Computed values

Calculations on TiTe<sub>3</sub> [P2<sub>1</sub>/m] with vdW-DF3-opt2 yield a mass per unit volume of 6.70 g cm⁻³, an energy relative to competing phases of 23 meV/atom and a total DOS at the Fermi energy of 0.39 per eV per atom. With fully quasi-harmonic phonons in HSE06 (with r2SCAN's k-mesh correction), we obtain for TaPrO<sub>4</sub> [C2/c] an average linear thermal expansion coefficient at 300 K (HSE06, full QHA) of 10.5 10⁻⁶/K. With DFT-r2SCAN, we obtain for InY<sub>3</sub>As<sub>4</sub> [Pm-3m] a mass per unit volume of 5.74 g cm⁻³, an energy relative to competing phases of 126 meV/atom, a cohesive energy (E<sub>coh</sub>) of 4.61 eV/atom and a total DOS at the Fermi energy of 0.20 per eV per atom. With DFT-r2SCAN, we obtain for InGa3O6 [Cm] an ε(0) of 14. Calculations on SnZn<sub>2</sub>GeP<sub>4</sub> [I-4] with DFT-r2SCAN yield a formation energy from the elements of -0.3 eV/atom. Calculations on In<sub>3</sub>S<sub>4</sub> [Cm] with DFT-HSE06 yield a calculated min. direct gap of 2.20 eV. With DFT-r2SCAN, we obtain for the (010) surface of Nb<sub>3</sub>Al<sub>5</sub>Ga<sub>6</sub>MgO<sub>24</sub> [Cm] a surface energy of 1.4 J m-2. Calculations on the (111) surface of IrAlSr<sub>2</sub>O<sub>6</sub> [Fm-3m] with DFT-r2SCAN yield an electron work function of 3.3 eV. In the lab, Ti2O3 (R-3c) shows a volume of 10.44 Å³/atom (diffraction). Calculations on Ti<sub>2</sub>O<sub>3</sub> [Pbca] with r2SCAN+U yield a volume per atom of 11 Å3/atom. With DFT-HSE06, we obtain for K4MgPtS4 [Pccm] a calculated min. direct gap of 2.22 eV, a calculated E<sub>g</sub>^SOC of 2.18 eV, a mass per unit volume of 3.11 g cm⁻³ and an energy relative to competing phases of 85 meV/atom. Experimentally, Bi (R-3m) has a cohesive energy of 2.17 eV per atom (heat of sublimation). Experimentally, Bi (rhombohedral, R-3m) has a density of 9.8 g/cm³ (298 K). Calculations on Bi [C2/m] with r2SCAN+rVV10 yield a mass per unit volume of 10.45 g cm⁻³, an energy relative to competing phases of 67 meV/atom, a cohesive energy (E<sub>coh</sub>) of 2.46 eV/atom and a total DOS at the Fermi energy of 0.51 per eV per atom. Calculations on GeSbS [P222<sub>1</sub>] (carriers: electrons) with DFT-HSE06 yield a minimum eigenvalue of the electron effective mass tensor at the HSE06 level of 0.36 m0, a maximum eigenvalue of the electron effective mass tensor at the HSE06 level of 1.49 m0, an assured electron density-of-states effective mass (HSE06) of 0.31 m0, a HSE06 conduction-band complexity factor of 2.5, an assured electron complexity factor (HSE06) of 1 and a minimum same-k energy spacing from the lowest conduction band to the next near the conduction band minimum in HSE06 of 0.17 eV.